According to AM05, Al₃NAs₂ [I4̄m2, no. 119] has a volume of 17.7 Å³/atom.
At the MACE-MPA-0 (machine-learned potential) level, In₂H₂O₂SeS [Pm, no. 6] shows a volume of 17.0 Å³/atom.
According to PBEsol, marcasite FeTe2 [Pnnm] (at 1.5 GPa) has a volume of 20.1 Å³/atom. Measurements on FeTe2 (Pnnm) at ambient pressure find a volume of 21.44 Å³/atom (diffraction).
At the MACE-MPA-0 (machine-learned potential) level, Ba₂PdPtH₈ [C2/m, no. 12] shows a volume of 14.9 Å³/atom.
According to mBEEF, ordered ZrTa₀.₅Nb₀.₅Ge [Immm, no. 71] has a volume of 18.2 Å³/atom.
At the PBEsol level, TiNb₂WN₄ [Pmm2, no. 25] shows a volume of 10.0 Å³/atom.
At the r2SCAN level, MgCu₂SnSeTe₃ [Cm, no. 8] shows a volume of 28.4 Å³/atom.
At the HSE06 level, CsAuS [Cmcm] shows a volume of 35.3 Å³/atom.